With PBEsol, we obtain for tetragonal ordered Sn0.25Si0.75 (P-4m2) (external pressure of 0.5 GPa) a volume of 23.0 Å³ per atom. With r²SCAN, we obtain for orthorhombic ZrSi2C3 (Imm2) a volume of 12.1 Å³ per atom. Calculations on Ti2VC3 (Immm) with LDA yield a volume of 9.3 Å³ per atom. Calculations on tetragonal TaAs (I41md) (+0.5% strain applied along the [001] axis) with PBEsol yield a volume of 17.1 Å³ per atom. Calculations on tetragonal ordered KNaS0.5Se0.5 (P4mm) with HSE06 yield a volume of 27.5 Å³ per atom. Calculations on tetragonal CaPtP (I41md) with r²SCAN+rVV10 yield a volume of 19.3 Å³ per atom. With r²SCAN, we obtain for MoN2 (P63/mmc) (at 5 GPa) a volume of 9.3 Å³ per atom. With HSE06, we obtain for tetragonal CaHfN2 (I41/amd) a volume of 12.8 Å³ per atom. With r²SCAN+rVV10, we obtain for cubic TiRuTe (F-43m) a volume of 18.8 Å³ per atom. Calculations on MgAgAs-type LuNiSb with r²SCAN yield a volume of 20.1 Å³ per atom. In experiments on it, the volume is 20.04 Å³/atom (diffraction). Calculations on spinel Zn2SnO4 (Fd-3m) with r²SCAN+rVV10 yield a volume of 11.4 Å³ per atom. Calculations on tetragonal LaNb2Al4 (I4/mmm) with HISS+SOC yield a volume of 19.3 Å³ per atom. With PBEsol, we obtain for triclinic BeAl2Te3Se (P1) (+1.5% strain applied along the [100] axis) a volume of 26.7 Å³ per atom. Calculations on scheelite-type HfGeO4 with LDA yield a volume of 10.0 Å³ per atom. When it is measured, the volume is 10.34 Å³/atom (diffraction). Calculations on LaBr2 (R3m) (-1.2% biaxial strain in the (0001) plane) with r²SCAN+D3(BJ) yield a volume of 33.2 Å³ per atom. Experiment gives unstrained LaBr2 (P63/mmc) a volume of 33.71 Å³/atom (diffraction). Calculations on tetragonal ordered TiPtSn0.5Si0.5 (P-4m2) with PBEsol yield a volume of 18.0 Å³ per atom. With r²SCAN, we obtain for orthorhombic Ag2HgSiS2Se2 (Fmm2) a volume of 24.1 Å³ per atom. Calculations on BaSr3In4N4 (I4mm) with HSE06 yield a volume of 21.6 Å³ per atom. Calculations on β-Ga2Se3 with PBEsol yield a volume of 24.5 Å³ per atom. Measurements on it find a volume of 24.56 Å³/atom (diffraction). With EAM (force field), we obtain for PtCu (Pm-3m) a volume of 12.5 Å³ per atom. Calculations on triclinic ordered SrAs0.25P2.75 (P1) with PBEsol yield a volume of 22.7 Å³ per atom. Calculations on monoclinic ordered SrAg2GaSn0.5Si0.5 (C2) with MACE-MPA-0 (machine-learned potential) yield a volume of 23.0 Å³ per atom. With PET-OMAD-S (machine-learned potential), we obtain for n = 3 Ruddlesden–Popper Sr4Ti3O10 a volume of 12.4 Å³ per atom. With rVV10, we obtain for Ti3S2Se4 (P3m1) a volume of 21.5 Å³ per atom.